Compound & Symmetry & Case & Functional & Remark & Highest Γ-point phonon frequency [cm^-1] & experiment \\
\hline
Na$_{2}$AuP & Cmcm, no. 63 & - & GGA-PBE & without LO-TO splitting & 331 & - \\
GeSi$_{3}$ & R3m, no. 160 & - & GFN1-xTB (tight binding) & without LO-TO splitting & 442 & Si0.75Ge0.25 (diamond-type random alloy, Fd-3m): highest zone-centre phonon 502 cm⁻¹ (film, 300 K, Raman scattering) \\
ZrP & Fm-3m & at 5 GPa & optB88-vdW & without LO-TO splitting & 332 & - \\
zinc-blende GaAs & F$\bar{4}$3m, no. 216 & - & bond-order (force field) & without LO-TO splitting & 305 & highest zone-centre phonon 267.5 cm⁻¹ (zone-centre TO phonon) \\
InAlSb$_{2}$ & P$\bar{4}$m2, no. 115 & [001], [110] shear strain component = +1.5% & GGA-PBE & without LO-TO splitting & 302 & - \\
GaAl$_{2}$As$_{3}$ & Imm2, no. 44 & - & GFN1-xTB (tight binding) & without LO-TO splitting & 332 & - \\
Pb$_{2}$MgMoO$_{6}$ & I4/m, no. 87 & - & GGA-PBE & without LO-TO splitting & 753 & - \\
ScGaN$_{2}$ & P3m1, no. 156 & in the InGaN$_{2}$ lattice & SevenNet-0 (machine-learned potential) & without LO-TO splitting & 577 & - \\
TiSiC$_{2}$ & P3m1, no. 156 & (0001) biaxial strain, ε = +1% & DFT-LDA & without LO-TO splitting & 828 & - \\
monoclinic KO$_{3}$Cl & P2$_{1}$/m, no. 11 & [100], [010] shear strain component = +2.25% & GGA-PBEsol & without LO-TO splitting & 937 & unstrained KO3Cl (P21/m): highest zone-centre phonon 982 cm⁻¹ (Raman) \\
SnGe$_{4}$Si & P3m1, no. 156 & - & MACE-MPA-0 (machine-learned potential) & without LO-TO splitting & 346 & - \\
W2MoSi6 & C222 & +1.5% biaxial strain in the (100) plane, other dimensions held & GGA-PBEsol & without LO-TO splitting & 399 & - \\
RhPd & P4/mmm, no. 123 & - & MACE-MPA-0 (machine-learned potential) & without LO-TO splitting & 189 & - \\
CdZnTe$_{2}$ & P3m1, no. 156 & (0001) in-plane biaxial strain of -2.4%, no out-of-plane cell relaxation & GGA-PBE & without LO-TO splitting & 174 & - \\
LiPt$_{6}$Cd & P4/mmm, no. 123 & - & PET-OMAD-S (machine-learned potential) & without LO-TO splitting & 391 & - \\
MgLaYO4 & I4mm & - & MACE-MPA-0 (machine-learned potential) & without LO-TO splitting & 732 & - \\
ZnTiIr$_{2}$ & Fm$\bar{3}$m, no. 225 & (111) biaxial strain, ε = -0.8% & PET-OMAD-S (machine-learned potential) & without LO-TO splitting & 256 & - \\
cubic K$_{2}$SnCl$_{6}$ & Fm$\bar{3}$m, no. 225 & (001) biaxial strain, ε = +2.25% & PET-MAD-S 1.6 (machine-learned potential) & without LO-TO splitting & 315 & unstrained K2SnCl6 (Fm-3m): highest zone-centre phonon 322 cm⁻¹ (powder, Raman spectroscopy) \\
CuAu-I ordered GaInAs2 & P-4m2 & +1% biaxial strain in the (001) plane, other dimensions held & DFT-LDA & without LO-TO splitting & 236 & - \\
NbW$_{3}$Se$_{8}$ & P$\bar{6}$m2, no. 187 & (0001) biaxial strain, ε = +1% & rVV10 & without LO-TO splitting & 296 & - \\
NiAl2 & I4/mmm & - & GGA-PBEsol & without LO-TO splitting & 454 & - \\
CdZnSSe & P3m1, no. 156 & uniaxial [0001] strain of +3.6%, laterally clamped & GGA-PBEsol & without LO-TO splitting & 257 & - \\
trigonal Te & P3221 & - & r²SCAN+D3(BJ)-ATM & without LO-TO splitting & 140 & highest zone-centre phonon 141.1 cm⁻¹ (hexagonal (trigonal) tellurium, Raman) \\
LaYO$_{3}$ & P3m1, no. 156 & (0001) in-plane biaxial strain of +3%, no out-of-plane cell relaxation & PET-MAD-S 1.6 (machine-learned potential) & without LO-TO splitting & 471 & - \\